{"compound": "AsGa", "method": "PBE+D3(BJ)", "aggregate compressional wave velocity V_P [km s⁻¹]": 4.906, "v_t (polycrystal) [km s⁻¹]": 2.826, "elastic-constant Debye temperature T_D [K]": 327.7, "expt.": "longitudinal speed of sound 5150 m/s, transverse speed of sound 3.35 km/s (300 K), Debye temperature 344 K (0 K)"}
{"compound": "CdTe", "method": "PET-OMAD-S (machine-learned potential)", "aggregate compressional wave velocity V_P [km s⁻¹]": 3.187, "v_t (polycrystal) [km s⁻¹]": 1.533, "elastic-constant Debye temperature T_D [K]": 157.9, "expt.": "longitudinal speed of sound 3.35 km/s (zincblende), transverse speed of sound 1.7 km/s (zincblende, 300 K), Debye temperature 160 K (calorimetric, limit T to 0 K)"}
{"compound": "GaSb", "method": "PBEsol", "remark": "doubtful: the smearing may have much effect on the result", "aggregate compressional wave velocity V_P [km s⁻¹]": 3.917, "v_t (polycrystal) [km s⁻¹]": 2.282, "elastic-constant Debye temperature T_D [K]": 246.7, "expt.": "longitudinal speed of sound 4.3 km/s, transverse speed of sound 2.52 km/s, Debye temperature 265 K"}
{"compound": "CGe₃Si₄", "space_group": "P4̄3m, no. 215", "method": "GFN1-xTB (tight binding)", "aggregate compressional wave velocity V_P [km s⁻¹]": 6.661, "v_t (polycrystal) [km s⁻¹]": 3.578, "elastic-constant Debye temperature T_D [K]": 442.1}
{"compound": "zinc-blende AlAs", "space_group": "F-43m", "method": "PBE+D3(BJ)", "aggregate compressional wave velocity V_P [km s⁻¹]": 5.874, "v_t (polycrystal) [km s⁻¹]": 3.321, "elastic-constant Debye temperature T_D [K]": 385.9, "expt.": "longitudinal speed of sound 5.7 km/s (approximate, derived from GaAs/AlAs superlattice line frequencies with elastic model, along growth axis, Raman folded acoustic phonons), Debye temperature 417 K (cubic, 300 K)"}
{"compound": "AlGa₂InS₆", "space_group": "R3, no. 146", "method": "PBEsol", "aggregate compressional wave velocity V_P [km s⁻¹]": 5.721, "v_t (polycrystal) [km s⁻¹]": 2.866, "elastic-constant Debye temperature T_D [K]": 360.9}
{"compound": "GaInN₅Sc₃", "space_group": "R3m, no. 160", "method": "LDA", "aggregate compressional wave velocity V_P [km s⁻¹]": 7.964, "v_t (polycrystal) [km s⁻¹]": 4.437, "elastic-constant Debye temperature T_D [K]": 665.8}
{"compound": "B₃NP₂", "space_group": "Cmc2₁, no. 36", "method": "PET-OMat-S (machine-learned potential)", "aggregate compressional wave velocity V_P [km s⁻¹]": 11.97, "v_t (polycrystal) [km s⁻¹]": 7.740, "elastic-constant Debye temperature T_D [K]": 1191}
{"compound": "β-SnTe", "method": "vdW-DF", "aggregate compressional wave velocity V_P [km s⁻¹]": 3.451, "v_t (polycrystal) [km s⁻¹]": 2.069, "elastic-constant Debye temperature T_D [K]": 206.6, "expt.": "longitudinal speed of sound 3005 m/s, transverse speed of sound 1750 m/s, or 1.75 km/s (ultrasonic pulse echo), Debye temperature 184 K (from elastic constants, ultrasonic pulse echo)"}
{"compound": "B₂Ga₄PSb₅", "space_group": "P1, no. 1", "method": "PET-MAD-S 1.6 (machine-learned potential)", "aggregate compressional wave velocity V_P [km s⁻¹]": 4.781, "v_t (polycrystal) [km s⁻¹]": 2.872, "elastic-constant Debye temperature T_D [K]": 331.9}
{"compound": "B1 CdO", "method": "PBE+D3", "aggregate compressional wave velocity V_P [km s⁻¹]": 4.812, "v_t (polycrystal) [km s⁻¹]": 2.354, "elastic-constant Debye temperature T_D [K]": 329.9, "expt.": "Debye temperature 255 K (NaCl structure, diffraction, divalent-ion scattering factors, X-ray Debye-Waller factors)"}
{"compound": "C₃Ge₅", "space_group": "P4̄3m, no. 215", "method": "PET-OMAD-S (machine-learned potential)", "aggregate compressional wave velocity V_P [km s⁻¹]": 6.553, "v_t (polycrystal) [km s⁻¹]": 3.881, "elastic-constant Debye temperature T_D [K]": 527.0}
{"compound": "AgCo₂", "space_group": "I4/mmm, no. 139", "method": "PBEsol", "aggregate compressional wave velocity V_P [km s⁻¹]": 5.112, "v_t (polycrystal) [km s⁻¹]": 2.636, "elastic-constant Debye temperature T_D [K]": 377.9}
{"compound": "AlGa₃InSb₅", "space_group": "Pm, no. 6", "method": "PET-OMat-S (machine-learned potential)", "aggregate compressional wave velocity V_P [km s⁻¹]": 3.821, "v_t (polycrystal) [km s⁻¹]": 2.204, "elastic-constant Debye temperature T_D [K]": 231.1}
{"compound": "AlAs₆GaIn₄", "space_group": "Cm, no. 8", "method": "PET-MAD-S 1.6+D3(BJ) (machine-learned potential)", "aggregate compressional wave velocity V_P [km s⁻¹]": 4.330, "v_t (polycrystal) [km s⁻¹]": 2.360, "elastic-constant Debye temperature T_D [K]": 264.4}
{"compound": "B2 AuMg", "space_group": "Pm3̄m, no. 221", "method": "PET-MAD-S 1.6 (machine-learned potential)", "aggregate compressional wave velocity V_P [km s⁻¹]": 3.319, "v_t (polycrystal) [km s⁻¹]": 1.670, "elastic-constant Debye temperature T_D [K]": 214.2}
{"compound": "zinc-blende InP", "space_group": "F-43m", "method": "GFN1-xTB (tight binding)", "aggregate compressional wave velocity V_P [km s⁻¹]": 4.734, "v_t (polycrystal) [km s⁻¹]": 2.359, "elastic-constant Debye temperature T_D [K]": 263.8, "expt.": "longitudinal speed of sound 5.13 km/s, transverse speed of sound 3.103 km/s (zincblende, 300 K, one of two shear modes), Debye temperature 420 K (cubic, 300 K)"}
{"compound": "Al₄B₇GaN₁₂", "space_group": "P3m1, no. 156", "method": "PBEsol", "aggregate compressional wave velocity V_P [km s⁻¹]": 11.49, "v_t (polycrystal) [km s⁻¹]": 6.713, "elastic-constant Debye temperature T_D [K]": 1117}
{"compound": "Al₂As₂Ga₃InSb₄", "space_group": "Cm, no. 8", "method": "MACE-MPA-0 (machine-learned potential)", "aggregate compressional wave velocity V_P [km s⁻¹]": 4.202, "v_t (polycrystal) [km s⁻¹]": 2.310, "elastic-constant Debye temperature T_D [K]": 250.3}
{"compound": "Ga3Al5Sb2As6", "space_group": "Cm", "method": "PET-OMat-S+D3(BJ) (machine-learned potential)", "aggregate compressional wave velocity V_P [km s⁻¹]": 5.073, "v_t (polycrystal) [km s⁻¹]": 2.876, "elastic-constant Debye temperature T_D [K]": 328.9}
{"compound": "Al₃As₃In₃PSb₂", "space_group": "P31m, no. 157", "method": "PET-OMat-S+D3(BJ) (machine-learned potential)", "aggregate compressional wave velocity V_P [km s⁻¹]": 4.493, "v_t (polycrystal) [km s⁻¹]": 2.425, "elastic-constant Debye temperature T_D [K]": 268.5}
{"compound": "MgO", "method": "CHGNet 0.3.0 (machine-learned potential)", "aggregate compressional wave velocity V_P [km s⁻¹]": 8.161, "v_t (polycrystal) [km s⁻¹]": 4.748, "elastic-constant Debye temperature T_D [K]": 736.9, "expt.": "longitudinal speed of sound 9.67 km/s (rock salt, 300 K, Hill average of single-crystal constants, ultrasonic pulse), transverse speed of sound 5.963 km/s (polycrystal, 308 K, ultrasonic interferometry), Debye temperature 942 K (periclase, 298 K, from elastic constants, from room-temperature elastic data)"}
{"compound": "C₆GeSn₅", "space_group": "P31m, no. 157", "method": "PET-OMAD-S+D3(BJ) (machine-learned potential)", "aggregate compressional wave velocity V_P [km s⁻¹]": 6.143, "v_t (polycrystal) [km s⁻¹]": 3.616, "elastic-constant Debye temperature T_D [K]": 484.9}
{"compound": "cubic CdCl₃Cs", "method": "PBE", "aggregate compressional wave velocity V_P [km s⁻¹]": 3.544, "v_t (polycrystal) [km s⁻¹]": 1.902, "elastic-constant Debye temperature T_D [K]": 203.0}
{"compound": "Al₆As₃PSb₂", "space_group": "C2, no. 5", "method": "PET-OMat-S (machine-learned potential)", "aggregate compressional wave velocity V_P [km s⁻¹]": 5.467, "v_t (polycrystal) [km s⁻¹]": 3.099, "elastic-constant Debye temperature T_D [K]": 350.2}
{"compound": "GeIrRhZn", "space_group": "F4̄3m, no. 216", "method": "PET-OMat-S (machine-learned potential)", "aggregate compressional wave velocity V_P [km s⁻¹]": 4.451, "v_t (polycrystal) [km s⁻¹]": 1.893, "elastic-constant Debye temperature T_D [K]": 263.7}
{"compound": "NaLiAg8Cl10", "space_group": "P-1", "method": "GFN1-xTB (tight binding)", "remark": "doubtful: it relaxed to a cell whose proportions differ from the given one's by over 8%", "aggregate compressional wave velocity V_P [km s⁻¹]": 3.397, "v_t (polycrystal) [km s⁻¹]": 1.352, "elastic-constant Debye temperature T_D [K]": 168.7}
{"compound": "Al", "method": "PBE", "aggregate compressional wave velocity V_P [km s⁻¹]": 6.487, "v_t (polycrystal) [km s⁻¹]": 3.193, "elastic-constant Debye temperature T_D [K]": 418.9, "expt.": "longitudinal speed of sound 6.26 km/s (293 K, isotropic solid), transverse speed of sound 3.04 km/s (298 K), Debye temperature 428 K (compiled low-temperature limit)"}
{"compound": "Al2In4SbAs4P", "space_group": "P1", "method": "SevenNet-0 (machine-learned potential)", "aggregate compressional wave velocity V_P [km s⁻¹]": 3.989, "v_t (polycrystal) [km s⁻¹]": 2.048, "elastic-constant Debye temperature T_D [K]": 225.2}
{"compound": "Si3Sn2Ge", "space_group": "Cm", "method": "PET-OMat-S (machine-learned potential)", "aggregate compressional wave velocity V_P [km s⁻¹]": 5.074, "v_t (polycrystal) [km s⁻¹]": 3.003, "elastic-constant Debye temperature T_D [K]": 335.4}
{"compound": "rock-salt AlN", "method": "PET-OMAD-S+D3(BJ) (machine-learned potential)", "aggregate compressional wave velocity V_P [km s⁻¹]": 11.77, "v_t (polycrystal) [km s⁻¹]": 7.505, "elastic-constant Debye temperature T_D [K]": 1223, "expt.": "AlN (P63mc): longitudinal speed of sound 10.72 km/s (typical polycrystalline ceramic, density 3.23 g/cm3), transverse speed of sound 6.27 km/s (ceramic, hot pressed, 1% porosity), Debye temperature 1000 K (calorimetric, Debye fit to Cp over wide temperature range)"}
{"compound": "AlIn2NP2", "space_group": "Pm", "method": "MACE-MPA-0 (machine-learned potential)", "aggregate compressional wave velocity V_P [km s⁻¹]": 5.122, "v_t (polycrystal) [km s⁻¹]": 2.602, "elastic-constant Debye temperature T_D [K]": 319.9}